In experiments on TiAg2Cs2S4 (P42/mcm), a = 6.024, c = 13.566 Å (153 K, X-ray diffraction). With DFT-HSE06, we obtain for TiAg2Cs2S4 in #132 a lattice constant a of 6.098 Å and a lattice constant c of 13.867 Å.
With RPBE, we obtain for antiferroelectric potassium cyanide (remark: in the model cell's axes, which needn't be the real crystal's) an elastic constant C11 of 21.0 GPa, an elastic constant C12 of 4.5 GPa, an elastic constant C13 of 11.0 GPa, an elastic constant C33 of 29.5 GPa, an elastic constant C44 of 1.0 GPa and an elastic constant C66 of 4.9 GPa.
With DFT-HSE06, we obtain for type-a potassium copper trifluoride (remark: the highest polar mode's) a TO phonon at Γ of 488 cm⁻¹.
Experimentally, HfSi (Pnma) has a = 6.889, b = 3.772, c = 5.223 Å (diffraction, on the paper's own axes). Calculations on FeB-type hafnium monosilicide in #62 with rVV10 yield a lattice constant a of 6.928 Å, a lattice constant b of 3.798 Å and a lattice constant c of 5.267 Å.
Experiment gives Cd2SrSb2 (P-3m1) a volume of 30.04 Å³/atom (diffraction). With PBE+D3, we obtain for Cd2SrSb2 in #164 a volume of 29.8 Å³ per atom.
In the lab, Co (P63/mmc) shows a volume of 11.07 Å³/atom (diffraction). Calculations on hcp cobalt in #194 with BLYP yield a volume of 11.3 Å³ per atom.
Experimentally, W (Im-3m) has a shear modulus of 160 GPa (bcc, polycrystal), a Young's modulus of 411 GPa (bcc), a Poisson's ratio of 0.28 (bulk), a C11 of 501 GPa (bcc, single crystal, 298 K) and a C12 of 198 GPa (bcc). Calculations on W in Im-3m with LAK yield an isotropic shear modulus of 161 GPa, an isotropic Young's modulus of 411 GPa, an isotropic Poisson's ratio of 0.277, an elastic constant C11 of 536 GPa, an elastic constant C12 of 192 GPa and an elastic constant C13 of 192 GPa.
Calculations on full-Heusler MnRh2Ge with HSEsol yield an energy of formation of -0.81 eV per atom.
Experimentally, InP (F-43m) has a volume of 25.41 Å³/atom (diffraction). With DFT-r2SCAN, we obtain for zinc blende indium(III) phosphide a volume of 25.8 Å³ per atom.
With rVV10, we obtain for C14 Os2Y in #194 a volume of 18.6 Å³ per atom.
Measurements on Dy (P63/mmc) find an ordered moment of 9.5 μB (hexagonal, for Dy, neutron diffraction). With PBE+D3, we obtain for hcp dysprosium in #194 (remark: 4f moments left out) a spin moment of Dy of 0.00 μB.
When Li2GeO3 (Cmc21) is measured, the refractive index is 1.73 (orthorhombic, at 589 nm, single value). With revPBE+D3, we obtain for Li2GeO3 in Cmc21 (remark: of the electrons alone, at long wavelengths) a refractive index of 1.74 and a birefringence of 0.0491.